Calculated properties

## TiNbB4 (space group Immm)
DFT (PBE) results
formation energy: -0.89 eV/atom

## Mg2SnS3 (space group P-3m1), S-site Br (Br(S)) (next to 3 Mg and 3 Sn), 1/27 substitution
PBE0 results
computed gap between filled and empty levels: 0.942 eV
largest spin moment on one atom: 0.071 μB

## zinc-blende GaN (space group F-43m), neutral Ga vacancy, 32-atom cell
HSE06@PBE results
computed widest gap near the Fermi level: 1.336 eV
computed gap between filled and empty levels: 1.003 eV
net spin moment of the cell: 3 μB
largest spin moment on one atom: 0.228 μB
experiment: undoped GaN (cubic, F-43m): band gap = 3.3 eV

## YGa2 (space group P6/mmm), Ga-site Sn (Sn(Ga)), 6.25% Sn doping
DFT (PBE) results
density of states within about 0.4 eV of the Fermi level: 0.425 states/eV per atom

## CdTiCl6 (space group C2)
LAK results
remark: doubtful: it includes the strain energy of another functional's geometry
formation energy: -1.72 eV/atom

## TiTaSi4 (space group Amm2), (010) facet, 3.5 Å thin film
DFT (PBEsol) results
density of states within about 0.2 eV of the Fermi level: 0.988 states/eV per atom

## Ge5Si2C (space group P3m1), (11-20) facet, 7.5 Å thin film
DFT (PBEsol) results
mean distance to the nearest neighbour: 2.238 Å
distance between the film's outermost nuclei: 6.955 Å
shortest distance between two atoms: 1.847 Å

## GeSeS (space group I212121)
DFT (PBE) results
remark: doubtful
hole mass (harmonic mean over directions): 0.496 m_e

## face-centered cubic ruthenium, (311) facet, 13.5 Å thin film
DFT-LDA results
work function: 4.81 eV
experiment: Ru (hcp, P63/mmc): work function = 4.68 eV (polycrystal)

## titanium dioxide(B), (001) facet, 18.8 Å thin film
DFT (PBEsol) results
ionization potential: 7.01 eV
experiment: TiO2 (P42/mnm): ionisation energy = 7.36 eV (single crystal, (001) face, photoelectron spectroscopy)

## WGeSi (space group I4mm), Si-site Al (Al(Si)), 1/9 substitution
SevenNet-0 (machine-learned potential) results
substitution energy: -0.09 eV

## Sn2SiGeO8 (space group Immm)
DFT-LDA results
density: 6.362 g/cm³
mean distance to the nearest neighbour: 1.850 Å
lattice constant a: 5.985 Å
lattice constant b: 6.317 Å
lattice constant c: 6.436 Å
mean distance from Ge to its 6 nearest neighbours: 1.909 Å

## cubic Laves phase MgZn2, neutral Mg vacancy (V(Mg)), 24-site supercell
DFT (PBE) results
density of states within about 0.4 eV of the Fermi level: 0.287 states/eV per atom

## titanium monosilicide (space group Cmmm), (010) facet, 8.4 Å thin film
WC results
work function: 3.64 eV

## zircon (ZrSiO4), (110) facet, 7.0 Å thin film
RPBE results
ionization potential: 7.49 eV

## 1T-hafnium diselenide
HSE06@PBE results
computed smallest direct gap: 2.262 eV
experiment: smallest direct gap = 2.02 eV (1T, reflectivity)

## BAlN2 (space group Pmn2_1), (010) facet, 10.1 Å thin film
DFT (PBEsol) results
electron affinity: 4.65 eV

## epsilon-tantalum nitride (space group P-62m), (10-10) facet, 16.6 Å thin film
DFT (PBE) results
surface energy: 2.63 J/m2

## TlGaTeS (space group R3m), 2D sheet, 1L
DFT-LDA results
remark: doubtful: it includes the strain energy of another functional's geometry
cleavage energy: 0.24 J/m2

## ordered BeBr1.5Cl0.5 (space group Cm)
r²SCAN+D3(BJ) results
mean distance from Br to its 2 nearest neighbours: 2.189 Å
mean distance from Cl to its 2 nearest neighbours: 2.025 Å

## Cd2Sn2GeO8 (space group P-1)
DFT (r2SCAN) results
lattice constant a: 3.148 Å
lattice constant b: 7.156 Å
lattice constant c: 8.292 Å

## 2H-niobium disulfide, 2D sheet, 1L
PBE+D3(BJ) results
mean distance to the nearest neighbour: 2.472 Å
height between the outermost atoms: 3.134 Å
lattice constant a: 3.311 Å

## Ga2Al2NAs3 (space group Pm)
PET-MAD-S 1.6 (machine-learned potential) results
volume: 19.6 Å³/atom

## MgSn3O4 (space group P2_1/m), neutral O vacancy (V(O)) (site 1 of 4), 32-atom supercell, elemental reference states
SevenNet-0+D3(BJ) (machine-learned potential) results
formation energy: 3.63 eV